Simulation summary

MgZnO2 (space group P4/mmm) was studied in GGA-PBE, where its computed bandgap energy equals 1.66 eV. Measurements on MgZnO2 (alloy, P63mc) find a band gap of 4.5 eV (film).
A (101) film of TiO2 (about 10 Å thick, with Se for the outermost O) was studied in LAK, where its computed bandgap energy equals 1.26 eV.
A freestanding sheet of SiGe3H (with Br for the outermost H) was studied in HSE06 hybrid DFT, where its computed bandgap energy equals 0.95 eV.
Li3NbTeS3 (space group R3m, rhombohedral) was studied in HSE06@PBE, where its computed bandgap energy equals 3.34 eV.
Sc2O2Se (space group I4/mmm) was studied in GGA-PBE, where its computed bandgap energy equals 1.20 eV.
The (11-20) surface of ZnSiN2 (space group P3m1) (6.1 Å film) was studied in PBE0@PBE, where its computed bandgap energy equals 3.40 eV.
Within mBJ, ordered Cd0.4Hg0.2Zn0.4Te (space group Cm, monoclinic) is found to have a computed bandgap energy of 1.42 eV.
Within GGA-PBE, Cu3Au-type HfIr3(111) surface (6.8 Å film) is found to have a computed bandgap energy of 0.00 eV.
ZnNi2O4 (space group Fd-3m, cubic) was studied in PBEsol+U, where its computed bandgap energy equals 0.00 eV.
Within r2SCAN+rVV10, a freestanding sheet of tetradymite (Bi2Te2S) (2 layers) is found to have a computed bandgap energy of 0.87 eV. Measurements on bulk Bi2Te2S (R-3m) find a band gap of 0.22 eV (polycrystal, from the Seebeck coefficient against temperature).
Within HSEsol, a (100)-oriented slab of potassium tetrafluoroaluminate (about 7 Å thick (on the ordered crystal's own axes), with Cl for the outermost F) is found to have a computed bandgap energy of 6.53 eV.
Within LDA+SOC, B2 cesium bromide is found to have a computed bandgap energy of 4.03 eV. Measurements on it find a band gap of 7.5 eV (mean value).
Nowotny–Juza LiMgAs(110) surface (8.8 Å film) was studied in GGA-PBE, where its computed bandgap energy equals 1.48 eV.
chalcopyrite silver gallium sulfide was studied in HSE06@PBE, where its computed bandgap energy equals 2.14 eV. Measurements on AgGaS2 (I-42d) find a band gap of 2.73 eV (direct).
beta-indium monoselenide (space group P6_3/mmc, hexagonal) was studied in HSEsol, where its computed bandgap energy equals 1.05 eV. Experiment gives InSe (P63/mmc) a band gap of 1.27 eV (300 K, optical absorption).
Within HSE06 hybrid DFT, ordered Si1.5Ge1.5N4 (space group Pm, monoclinic) is found to have a computed bandgap energy of 4.83 eV.
ordered Hf0.5Ti0.5O2(100) surface (space group I-4m2, tetragonal) (3.9 Å film) was studied in GGA-PBE, where its computed bandgap energy equals 3.72 eV. Experiment gives Hf0.5Ti0.5O2 (orthorhombic, Pbcn) an optical gap of 3.42 eV (film, annealed, indirect allowed transition, XPS Hf:Ti 0.38:0.62, optical absorption).
A freestanding sheet of tungsten disulfide was studied in HSEsol, where its computed bandgap energy equals 2.48 eV.
Within HSEsol, ordered ZnS0.6Se0.2Te0.2(010) surface (space group Imm2, orthorhombic) (3.9 Å film) is found to have a computed bandgap energy of 2.78 eV.
ordered GeTe0.25Se0.75 (space group R3m, rhombohedral) was studied in GGA-PBEsol (remark: doubtful: the gap is so narrow that the bands may be crossed or inverted), where its computed bandgap energy equals 0.12 eV.
The (11-20) surface of GaAlO3 (space group R3m) (6.2 Å film) was studied in GGA-PBEsol, where its computed bandgap energy equals 2.35 eV. As measured, GaAlO3 (alloy, R-3c) has a band gap of 6.45 eV (film, XPS energy-loss onset).
Within r2SCAN meta-GGA, the (0001) surface of alpha-quartz GeO2 (space group P3121) (9.6 Å film) is found to have a computed bandgap energy of 4.10 eV. Experimentally, bulk GeO2 (hexagonal, quartz type, P3121) has a band gap of 6.6 eV.
ordered Zn0.75Cd0.25S (space group P-43m, cubic) was studied in PBEsol0, where its computed bandgap energy equals 3.40 eV. Measurements on Zn0.75Cd0.25S (alloy, P63mc) find a band gap of 3.2 eV (film, optical absorption).
beta-Ge3N4 (space group P63/m) was studied in HSE06@PBE, where its computed bandgap energy equals 3.13 eV.
Within GGA-PBEsol, ordered Si1.5Sn0.5C (space group P321, trigonal) is found to have a computed bandgap energy of 0.80 eV.
Within PBE+D3, a (10-11) film of Li3Al2 (about 11 Å thick ({411} on the underlying cubic axes), with Cd for the outermost Li) is found to have a computed bandgap energy of 0.00 eV.
Within GGA-PBE, Ta2Nb2C3 (space group Cm, monoclinic) is found to have a computed bandgap energy of 0.00 eV.
face-centered cubic barium(111) surface (14.3 Å film) was studied in GGA-PBEsol, where its computed bandgap energy equals 0.00 eV. In the lab, bulk Ba (Im-3m) shows a band gap of 0 eV (a metal, no gap).
Within HSE06 hybrid DFT, ordered ZnSe0.5Te0.5(11-20) surface (space group R3m, rhombohedral) (4.1 Å film) is found to have a computed bandgap energy of 3.34 eV. In the lab, bulk ZnSe0.5Te0.5 (alloy, F-43m) shows a band gap of 2.12 eV.
thallium(III) fluoride (space group R-3c, rhombohedral) was studied in PBE0@PBE, where its computed bandgap energy equals 3.94 eV.
Within PBE0@PBE, ordered Ga0.5Al0.5Sb(11-20) surface (space group P3m1, trigonal) (4.4 Å film) is found to have a computed bandgap energy of 2.69 eV.
PtNiSi2(010) surface (space group Pmn2_1, orthorhombic) (16.2 Å film) was studied in GGA-PBEsol, where its computed bandgap energy equals 0.00 eV.